First-principles data

Crystal  Space group  Case  Method  Remark  Result  experiment
Fe4Ir  I4/m  biaxial ε_∥ = +2.4%, (100) plane  DFT-PBEsol  -  mean atomic volume 12.1 A^3/atom  -
Sc4BSb2  I4/mmm  -  SCAN+rVV10  -  ΔH_f -0.83 eV atom⁻¹  -
Sr5Se4Te  I4/m  -  r2SCAN+rVV10  -  ΔH_f -2.30 eV atom⁻¹  -
urea (CH4N2O)  P-421m  -  HSE06+BSE  -  ground-state direct-exciton binding energy 2.402 eV; E_opt (first bright exciton) 5.435 eV; BSE refractive index at 589 nm 1.657  refractive index = 1.484 (at 589 nm, in the basal plane, mineralogical optical data)
Sc4Co2NiZn  R-3m  +3% uniaxial strain parallel to [1-100]  DFT (r2SCAN)  -  mean atomic volume 16.1 A^3/atom  -
K2SeF2Cl4  I4/mmm  -  SevenNet-l3i5 (machine-learned potential)  -  mean atomic volume 25.5 A^3/atom  -
Ba2MnWO6  I4/mmm  -  hybrid DFT (HSE06)  not the ground state  maximum atom-resolved spin moment 4.540 μ_B  Ba2MnWO6 (Fm-3m): ordered moment = 4.5 μB (for Mn, give or take 0.1, at 2 K, by neutron diffraction, on a powder)
Ta3Ni  Pm-3n  -  AM05  doubtful: the average over energy may be far from the value at the Fermi level itself, and can even change the other way  DOS within ~0.2 eV of E_F 0.981 states/eV per atom  -
ZrMoWN3  Imm2  -  PET-OMat-S (machine-learned potential)  without LO-TO splitting  top zone-centre optical mode 810 cm-1  -
Sc3Fe2RuSi3  Amm2  biaxial ε_∥ = -2.4%, (001) plane  PBEsol+DMFT  -  largest long-lived d-shell local moment in the paramagnetic state 0.338 μ_B; largest equal-time local magnetic moment of any d shell 1.721 μ_B; quasiparticle mass renormalisation 1.450  -
Cr3GaC2  P63/mmc  -  PET-OMat-S (machine-learned potential)  -  ΔH_f -0.11 eV atom⁻¹  -
cubic Laves phase PuPt2  -  -  DFT-PBEsol  -  spin polarization near E_F 85.52 %; maximum atom-resolved spin moment 4.960 μ_B  -
Ta4CrC4  I4/m  -  MACE-MPA-0 (machine-learned potential)  without LO-TO splitting  top zone-centre optical mode 702 cm-1  -
TaMo3  Immm  -  MACE-MPA-0 (machine-learned potential)  -  ΔH_f -0.12 eV atom⁻¹  -
C28H12F4N4O2S2  P-1  under an applied pressure of 4 GPa  r2SCAN+D3(BJ)  doubtful: the cell isn't fully relaxed  m_h* (harmonic average over directions) 0.863 m₀  -
Sr8RuPtO12  R-3  -  MACE-MPA-0 (machine-learned potential)  -  arithmetic mean of the Voigt and Reuss shear moduli 44.69 GPa; VRH Young's modulus 115.4 GPa; elastic modulus C11 144.8 GPa; elastic modulus C12 66.65 GPa; elastic modulus C13 54.83 GPa; elastic modulus C33 191.6 GPa  -
MgIn  C2/m  -  DFT-PBEsol  -  mean atomic volume 22.9 A^3/atom  MgIn (P4/mmm): volume = 23.03 Å³/atom (diffraction)
CsKNa2Hg4P4  I4mm  -  DFT (r2SCAN)  doubtful  unit-cell parameter c 16.45 angstrom  -
ZrNbGe  P4/nmm  -  DFT-PBEsol  -  ΔH_f -0.75 eV atom⁻¹  -
Ni2Ag2Sn3  Amm2  -  hybrid DFT (HSE06)  -  DOS within ~0.2 eV of E_F 0.403 states/eV per atom  -
AuS2Cl  C2221  -  rev-vdW-DF2  -  strong-absorption onset (α = 10 μm⁻¹) 1.299 eV; reflectance (589 nm) 48.87 %; refractive index at 589 nm 2.698; extinction coefficient κ (λ = 589 nm) 2.726; refractive index at 193 nm 1.997; extinction coefficient κ (λ = 193 nm) 1.391  -
GeIBr2  C2/m  under an applied pressure of 3 GPa  r2SCAN+D3(BJ)  -  calculated direct gap E_g,dir 2.404 eV  -
Ba2BiTaO6  R-3  at 12 GPa  DFT (r2SCAN)  -  calculated direct gap E_g,dir 2.663 eV  Ba2BiTaO6 (R-3): band gap = 3.2 eV (film, 40 nm, optical absorption)
Ag2VCl5Br  I4mm  -  PBEsol+DMFT  -  largest long-lived d-shell local moment in the paramagnetic state 2.119 μ_B; largest equal-time local magnetic moment of any d shell 2.426 μ_B  -